First-principles data

r2SCAN gives Ce3Pu2O9 (I-4m2) a mean atomic volume of 14.6 Å³/atom.

r²SCAN+rVV10 gives Li4ErTm3Te8 (R-3m, #166) a mean atomic volume of 27.7 Å³/atom.

r2SCAN gives NaHF2 (I4/mcm) a mean atomic volume of 9.5 Å³/atom. As measured, NaHF2 (R-3m) has a volume of 11.98 Å³/atom (diffraction).

r2SCAN predicts that MgGaSb (Pnma) has a mean atomic volume of 24.5 Å³/atom.

r2SCAN gives NaCO2Br (C2/m) a mean atomic volume of 20.8 Å³/atom.

r²SCAN+rVV10 predicts that CsLiUTe3 (Cmcm, #63) has a mean atomic volume of 36.0 Å³/atom.

r²SCAN+rVV10 predicts that Ba2As2Se5 (P21, #4) has a mean atomic volume of 29.1 Å³/atom. As measured, it has a volume of 29.21 Å³/atom (293 K, diffraction).

r2SCAN predicts that Rb2RaTa2O7 (I4/mmm, #139) has a mean atomic volume of 15.6 Å³/atom.

r2SCAN predicts that AgAu4Zn2 (I4/mmm, #139) has a mean atomic volume of 17.8 Å³/atom.

r2SCAN gives ScTaRu2 (P4/mmm, #123) a mean atomic volume of 15.9 Å³/atom.

r2SCAN predicts that LiTl2ScF6 (Fm-3m, #225) has a mean atomic volume of 14.5 Å³/atom.

r2SCAN gives CsKHgF6 (P3m1) a mean atomic volume of 17.8 Å³/atom.